formula & space group & case & theory & volume [A^3/atom] & experiment \\
\hline
MgAl2O4 spinel & Fd-3m & -0.8% biaxial strain in the (111) plane & r2SCAN & 9 & unstrained MgAl2O4 (Fd-3m): volume = 9.42 Å³/atom (diffraction) \\
Ta3W & Immm & - & PBEsol & 17 & - \\
TiNb2RuN2 & Imm2 & - & HISS & 12 & - \\
ordered Si0.5Ge0.5 & R-3m & biaxially strained by +2% in the (11-20) plane & Tersoff (force field) & 22 & - \\
Ca4RuIr3Ga2Si2 & Fmm2 & - & PBEsol & 20 & - \\
MgYCuAs2 & Cm & - & HSE12+SOC & 21 & - \\
Cs3SbS3 & R3m & - & PBEsol & 36 & - \\
GaAl3N2As2 & P3m1 & - & PBEsol & 16 & - \\
Y2O3 & Pbcn & at 10 GPa & PBEsol & 13 & Y2O3 (Ia-3) at ambient pressure: volume = 14.87 Å³/atom (diffraction) \\
MgB2GeO6 & R-3 & biaxially strained by +4.5% in the (11-20) plane & MACE-MPA-0 (machine-learned potential) & 10 & - \\
CaIn3 & Pm-3m & - & PBEsol & 25 & - \\
NaBiOTe & P4/nmm & - & PBEsol & 22 & - \\
InAuNiSn & P3m1 & - & HSEsol+SOC & 19 & - \\
ZrAl3 & R-3m & - & PET-OMAD-S (machine-learned potential) & 17 & ZrAl3 (I4/mmm): volume = 17.26 Å³/atom (diffraction) \\
Ba2PtSi & R3m & - & PET-OMAD-S (machine-learned potential) & 36 & - \\
NaBVO4 & I-4 & - & HISS & 12 & - \\
Sc2O3 & C2/m & - & PBEsol & 12 & Sc2O3 (Ia-3): volume = 11.96 Å³/atom (diffraction) \\
CaZnCuGe2 & I-4m2 & - & PBEsol & 18 & - \\
CuAl & P4mm & - & PET-OMat-S (machine-learned potential) & 14 & CuAl (C2/m): volume = 14.03 Å³/atom (diffraction) \\
Cs2KCo3Se6 & C2/m & +1.2% biaxial strain in the (100) plane & PBEsol & 22 & - \\
wurtzite-stannite Cu2ZnSiS4 & - & under uniaxial strain of +0.75% in the [001] direction & PBEsol & 18 & unstrained Cu2ZnSiS4 (Pmn21): volume = 18.26 Å³/atom (296 K, diffraction) \\
Si2CGe & Fmm2 & - & r2SCAN & 16 & - \\
Sr2Pd2Ag & Immm & - & MACE-MPA-0 (machine-learned potential) & 25 & - \\
Ba2MgAl2As4 & C2/m & - & PBEsol & 25 & - \\
monoclinic Cu2SiS3 & - & - & PET-MAD-S 1.6 (machine-learned potential) & 17 & - \\
Li2Bi2O2SSe & P4mm & - & BEEF-vdW & 18 & - \\
Au3Cu & P63/mmc & - & AM05 & 16 & Au3Cu (Pm-3m): volume = 15.76 Å³/atom (diffraction) \\
SrZrRhAl & F-43m & - & r2SCAN & 20 & - \\
In2Ga2STe3 & P3m1 & biaxially strained by -3% in the (0001) plane & r²SCAN+D3(BJ) & 29 & - \\
Zr4TaAl & Amm2 & - & r2SCAN & 21 & - \\
K3AuI2 & I4/mmm & - & r²SCAN+D3(BJ) & 41 & - \\
ordered Hf0.5Ti0.5Nb4 & Cmmm & - & PET-MAD-S 1.6 (machine-learned potential) & 18 & - \\